DFT results

Q: What does LAK give for the (100) surface of alpha-PbO2-type SnO2 (Pbcn) (9.5 Å film) (remark: doubtful: it includes the strain energy of another functional's geometry)?
A: The surface energy γ is 2.04 J m⁻².

Q: What does PET-MAD-S 1.6 (machine-learned potential) give for a (100) slab of potassium gallium fluoride KGaF4 (I-4m2) (slab thickness = 14.9 Å)?
A: The surface energy γ is 0.09 J m⁻².

Task: estimate the HSE03 result for a (11-20) slab of C2HfSi (P3m1) (slab thickness = 8.3 Å).
Answer: E_vac − E_VBM 3.88 eV

Task: estimate the rSCAN result for the calcium beryllium arsenide CaBe2As2 (P-3m1).
Answer: calculated widest band gap in the vicinity of the Fermi level 0.957 eV and calculated HOMO-LUMO gap 0.957 eV

Task: estimate the MACE-MPA-0+D3(BJ) (machine-learned potential) result for the neutral lithium vacancy (site 2 of 2) in lithium indium aluminum sulfide Li2InAlS4 (I-4) (32-atom supercell, referenced to the pure elements).
Answer: E_f 3.28 eV

Q: What does r²SCAN give for intermetallic PdPt3 (Pm-3m)?
A: The formation energy is -0.03 eV atom⁻¹.

Q: What does r²SCAN give for a neutral molybdenum-on-tantalum antisite in tantalum tungsten molybdenum nitride TaWMoN3 (R3) (24 atoms/cell)?
A: The mean radial displacement of the defect's first coordination shell (positive outward) is 0.032 Å and the maximum change in position of a host atom is 0.046 Å.

Task: estimate the GGA-PBE result for a (11-20) slab of lead tin antimonide PbSnSb2 (P-6m2) (slab thickness = 10.3 Å).
Answer: calculated VBM–CBM gap 0.00 eV

Task: estimate the GGA-PBEsol result for the (101) surface of tetragonal WSi2 (I4/mmm) (14.8 Å film).
Answer: calculated VBM–CBM gap 0.00 eV
As measured, WSi2 (hexagonal, P6222) has a band gap of 0.4 eV (film, from temperature dependence of resistivity, resistivity versus temperature).

Task: estimate the optB88-vdW result for a gallium-on-gold substitution in intermetallic Pt2AuAg (P2/m) (with 25% gallium).
Answer: D(E) averaged from about 0.4 eV below to about 0.4 eV above EF 0.476 states/eV per atom

Q: What does HSE03 give for a two-dimensional structure of S5Sb4Se (remark: doubtful: it includes the strain energy of another functional's geometry)?
A: The alloy formation energy referenced to the corresponding Sb2S3 and Sb2Se3 sheets is 2.030 meV/atom.

Q: What does optB88-vdW give for TaMoN2 (P-3m1)?
A: The D(E) averaged from about 0.2 eV below to about 0.2 eV above EF is 0.406 states/eV per atom and the Fermi-surface average of vF is 5.934 10⁵ m/s.

Q: What does r²SCAN give for the lanthanum erbium oxide LaErO3 (P3m1)?
A: The calculated VBM–CBM gap is 0.00 eV.

Task: estimate the r²SCAN result for a (10-10) slab of hexagonal close-packed Al (slab thickness = 12.3 Å).
Answer: workfunction 4.09 eV
As measured, Al (Fm-3m) has a work function of 4.24 eV (298 K, contact potential difference).

Q: What does GGA-PBEsol give for a (11-20) slab of rhombohedral perovskite AlLaO3 (slab thickness = 8.0 Å)?
A: The mean distance to the closest neighbouring atom is 1.959 Å, the film thickness t from the outermost nuclear positions is 7.334 Å and the minimum interatomic distance is 1.821 Å.

Task: estimate the GGA-PBEsol result for WMoN2 (P3m1) (under -1.6% of biaxial strain in the (0001) plane).
Answer: D(E) averaged from about 0.4 eV below to about 0.4 eV above EF 0.381 states/eV per atom

Q: What does GGA-PBE give for a (110) slab of B2 AlFe (slab thickness = 6.0 Å)?
A: The calculated VBM–CBM gap is 0.00 eV.
In the lab, bulk AlFe (Pm-3m) shows a band gap of 0 eV (metallic, no gap).

Q: What does GGA-PBE give for Ir2PtNiSi4 (Pm)?
A: The unit-cell edge length a is 5.413 Å, the b-axis length is 3.500 Å and the cell parameter along the c axis is 6.009 Å.

Q: What does revPBE give for an arsenic-on-carbon substitution in CSi7 (P-43m) (1-in-4 replacement) (remark: doubtful)?
A: The D(E) averaged from about 0.4 eV below to about 0.4 eV above EF is 0.111 states/eV per atom.

Q: What does r²SCAN give for a (10-10) slab of breithauptite (NiSb) (slab thickness = 3.4 Å)?
A: The workfunction is 5.05 eV.

Q: What does GGA-PBEsol give for a (110) slab of Ge2MoSi2W (C2/m) (slab thickness = 6.0 Å)?
A: The mean distance to the closest neighbouring atom is 2.555 Å, the film thickness t from the outermost nuclear positions is 4.981 Å and the minimum interatomic distance is 2.512 Å.

Q: What does GGA-PBEsol give for SSe3TiZr (Amm2)?
A: The formation energy is -1.14 eV atom⁻¹.

Task: estimate the GGA-PBE result for the neutral oxygen self-interstitial in rutile GeO2 (Ge-rich chemical potentials, 24 atoms per supercell, biaxial ε∥ = -2% in (001)).
Answer: E_f 6.34 eV

Q: What does r²SCAN give for the (11-20) surface of NaBiS2 (R-3m) (4.0 Å film)?
A: The calculated VBM–CBM gap is 2.66 eV.
In the lab, NaBiS2 (alloy, Fm-3m) shows a band gap of 1.4 eV (nanostructure, optical absorption).